First-principles data

Compound & Symmetry & Functional & C$_{12}$ [GPa] & C$_{44}$ [GPa] & Largest on-site spin moment [μ_B] & Poisson's ratio (Voigt–Reuss–Hill average) & Polycrystalline longitudinal sound velocity [km/s] & Transverse wave speed c$_{T}$ in a polycrystalline solid [km/s] & lab value \\
\hline
γ-nickel & - & DFT (r2SCAN) & 182.2 & 146.5 & 0.721 & 0.296 & 6.312 & 3.396 & C12 = 153 GPa (298 K), C44 = 124.2 GPa (single crystal, 300 K), ordered moment = 0.6 μB (fcc, for Ni, 0 K, neutron diffraction), Poisson's ratio = 0.3 (fcc), longitudinal speed of sound = 5814 m/s (293 K, unmagnetized, hard), transverse speed of sound = 3.15 km/s (298 K, isotropic average from elastic moduli) \\
beta-cobalt & - & DFT (PBEsol) & 194.8 & 164.1 & 1.584 & 0.293 & 6.461 & 3.497 & C12 = 160 GPa (298 K), C44 = 92 GPa (298 K), Poisson's ratio = 0.337 (β (fcc), 298 K); Co (P63/mmc): longitudinal speed of sound = 5.88 km/s (293 K); Co (cubic close-packed (fcc), nanocrystalline, Fm-3m): ordered moment = 1.8 μB (film, 21.6 nm, for Co, 300 K, SQUID magnetometry); Co (fcc + hcp): transverse speed of sound = 2.98 km/s (polycrystal, cast, mixed 33% fcc and 67% hcp) \\
Fe (iron) & Im-3m & DFT (PBEsol) & 169.6 & 122.4 & 2.102 & 0.302 & 6.388 & 3.399 & C12 = 146.5 GPa (bcc, extrapolated to 0 K), C44 = 117 GPa (298 K, ambient conditions), ordered moment = 2.175 μB (α, for Fe, 300 K, spin moment), Poisson's ratio = 0.28 (welded), longitudinal speed of sound = 5.96 km/s (bulk (plate) velocity), transverse speed of sound = 3.23 km/s (293 K, isotropic solid) \\